Within HSE06@PBE, a (10-10)-oriented slab of gallium nitride (about 14 Å thick, with B for the outermost Ga) is found to have a computed E_gap of 3.2 eV.
the As1 In2 N1(11-20) surface in No. 156 (5.8 Å film) was studied in AM05, where its computed E_gap equals 0.4 eV.
CsRbH4P2O8 in Pm was studied in r2SCAN meta-GGA, where its computed E_gap equals 5.6 eV.
A freestanding sheet of ordered InSe0.5S0.5 in No. 160 (4 layers) was studied in DFT-LDA, where its computed E_gap equals 0.6 eV.
Measurements on bulk RbCl (NaCl type, Fm-3m) find a band gap of 8.2 eV. the B2 rubidium chloride(110) surface (13.7 Å film) was studied in LAK, where its computed E_gap equals 5.2 eV.
A freestanding sheet of indium monotelluride was studied in HSEsol, where its computed E_gap equals 2.4 eV.
Experiment gives bulk BN (h-BN, P63/mmc) a band gap of 5.9 eV (approximate). Within GGA-PBE, the w-boron nitride(10-10) surface (8.8 Å film) is found to have a computed E_gap of 3.7 eV.
Within SCAN, the ordered In0.5Ga0.25Al0.25N(11-20) surface in No. 160 (5.0 Å film) is found to have a computed E_gap of 0.8 eV.
Within GGA-PBEsol, the C2 P1 Ta1(11-20) surface in No. 160 (15.2 Å film) is found to have a computed E_gap of 0.0 eV.
As measured, bulk TiSi (Pnma) has a band gap of 0 eV (metallic, no gap). Within DFT-LDA, the (010) surface of FeB-type TiSi in Pnma (7.3 Å film) is found to have a computed E_gap of 0.0 eV.
Experiment gives AlAs (F-43m) a band gap of 2.16 eV (cubic, indirect). Within HSE06 hybrid DFT, zinc-blende AlAs in F-43m is found to have a computed E_gap of 2.1 eV.
A freestanding sheet of Bi1 Sb1 Te3 in No. 160 (2 layers) was studied in HSE06 hybrid DFT, where its computed E_gap equals 0.8 eV.
KSr2AsI2 in P-6m2 was studied in PBEsol+D3(BJ), where its computed E_gap equals 1.2 eV.
Measurements on LiNbO3 (R3c) find an optical gap of 3.8 eV (optical absorption). ferroelectric lithium niobate in No. 161 was studied in GGA-PBE, where its computed E_gap equals 3.5 eV.
A (110)-oriented slab of Sc1 Si4 V1 (about 8 Å thick (on the ordered crystal's own axes), with La for the outermost Sc) was studied in GGA-PBE, where its computed E_gap equals 0.0 eV.
ordered In0.75Ga0.25N in No. 6 was studied in r2SCAN meta-GGA, where its computed E_gap equals 0.2 eV.
As measured, bulk RuSb2 (Pnnm) has a band gap of 0.3 eV (powder, 300 K, thermal activation of conductivity). the marcasite-type ruthenium diantimonide(010) surface (10.0 Å film) was studied in GGA-PBEsol, where its computed E_gap equals 0.0 eV.
A freestanding sheet of Al1 H1 O1 S1 was studied in HSE06@PBE, where its computed E_gap equals 4.6 eV.
In experiments on InS (Pnnm), the band gap is 2.07 eV (β, orthorhombic, indirect). orthorhombic InS in Pnnm was studied in PBEsol0, where its computed E_gap equals 2.1 eV.
Experimentally, Bi2S3 (Pnma) has a band gap of 1.28 eV. Within HSE06@PBE, bismuth sulfide in No. 166 is found to have a computed E_gap of 1.3 eV.
Experiment gives InGaZnO4 (phase not stated) a band gap of 3.4 eV. Within HSE06@PBE, InGaZnO4 in R3m is found to have a computed E_gap of 2.9 eV.
the Al2 Co1 Cu1(010) surface in No. 65 (14.0 Å film) was studied in r2SCAN meta-GGA, where its computed E_gap equals 0.0 eV.
Experimentally, bulk MgF2 (P42/mnm) has a band gap of 12.0 eV. Within HSE06@PBE, the pyrite-type magnesium fluoride(001) surface (4.9 Å film) is found to have a computed E_gap of 8.1 eV.
Al1 B1 P2 in No. 187 was studied in r2SCAN meta-GGA, where its computed E_gap equals 1.1 eV.